Computed values

Task: estimate the PBEsol result for a sheet of Mo3Se2STe3 (remark: doubtful).
Answer: electron affinity 3.41 eV

Task: estimate the PBE+D3(BJ) result for the (11-20) surface plane of akimotoite (MgSiO3) (9.4 Å thick film).
Answer: electron affinity 2.86 eV

Task: estimate the r2SCAN+D3(BJ) result for a sheet of Janus SnSSe (P3m1) (1 layer) (remark: doubtful).
Answer: electron affinity 5.38 eV

Task: estimate the PBE result for the (110) chalcopyrite ZnGeAs2 surface (I-42d, tetragonal) (7.9 Å thick film).
Answer: electron affinity 4.51 eV
Experiment gives ZnGeAs2 (chalcopyrite, I-42d) an electron affinity of 4.2 eV.

Task: estimate the PBE+D3(BJ) result for a two-dimensional crystal of Hf2ZrS6 (R-3, rhombohedral) (thickness 1 layer).
Answer: electron affinity 5.21 eV

Task: estimate the HSE03 result for a sheet of BN (P-6m2) (4 layers) (remark: doubtful).
Answer: electron affinity 1.11 eV
Experimentally, BN (cubic, F-43m) has an electron affinity of -0.3 eV.

Task: estimate the PBE+D3(BJ) result for a two-dimensional crystal of Bi2Te3 (R-3m, rhombohedral) (thickness of 3 layers).
Answer: electron affinity 4.46 eV
As measured, Bi2Te3 (R-3m) has an electron affinity of 5.2 eV.

Task: estimate the PBEsol result for the (100) surface of KLi2PS4 (I-42m) (13.0 Å film).
Answer: electron affinity 3.21 eV

Q: What does HSE06@PBE give for the (001) ordered Hf0.5Zr0.5O2 surface (P2_1, monoclinic) (10.5 Å thick film)?
A: The electron affinity is 1.30 eV.

Task: estimate the rSCAN result for a slab model of the (100) surface of ordered Zr0.5Ti0.5O2 (thickness t ≈ 8 Å).
Answer: electron affinity 3.92 eV

Q: What does PBEsol give for the (11-20) Hf2CoCuGe2 surface (R3m, rhombohedral) (4.1 Å thick film)?
A: The electron affinity is 3.94 eV.

Task: estimate the WC result for a two-dimensional crystal of MnBi2Te4 (+0.8% in-plane biaxial strain).
Answer: electron affinity 3.94 eV

Task: estimate the PBE result for the (10-10) surface of CsCdBr3 (P63/mmc) (19.8 Å film).
Answer: electron affinity 2.87 eV

Q: What does LDA give for the (110) surface plane of tiemannite (HgSe) (6.5 Å thick film)?
A: The electron affinity is 4.91 eV.

Task: estimate the PBE result for the (10-10) ordered Mg0.5Cd0.5Se surface (P6_3mc, hexagonal) (7.5 Å thick film).
Answer: electron affinity 4.39 eV

Q: What does vdW-DF-cx give for a two-dimensional crystal of orthorhombic GeS (thickness of 2 layers)?
A: The electron affinity is 3.46 eV.
Measurements on GeS (Pnma) find an electron affinity of 4.11 eV (photoemission ionisation energy minus band gap).

Q: What does PBEsol give for the (001) scheelite-type ThGeO4 surface (5.7 Å thick film)?
A: The electron affinity is 2.94 eV.

Task: estimate the PBE result for a two-dimensional crystal of Pb3GeSe4 (remark: doubtful).
Answer: electron affinity 3.06 eV

Task: estimate the LDA result for a two-dimensional crystal of CdI2-type PtSe2 (thickness of 2 layers).
Answer: electron affinity 4.85 eV

Task: estimate the PBEsol result for a two-dimensional crystal of InGa5Se3Te2S (remark: doubtful).
Answer: electron affinity 3.89 eV

Q: What does WC give for the (110) surface of SiSe2 (I-42d) (8.5 Å film)?
A: The electron affinity is 4.22 eV.

Task: estimate the PBEsol result for the (11-20) ordered In0.5Al0.5Sb surface (P3m1, trigonal) (6.7 Å thick film).
Answer: electron affinity 4.52 eV

Task: estimate the PBE result for the point defect Vac_P× (site 2 of 3) in a sheet of As4P3Br3 (simulation box of 30 atoms) (remark: doubtful).
Answer: electron affinity 4.84 eV

Task: estimate the BLYP result for the (010) surface of HfSiO4 (Cmmm) (12.9 Å film).
Answer: electron affinity 5.32 eV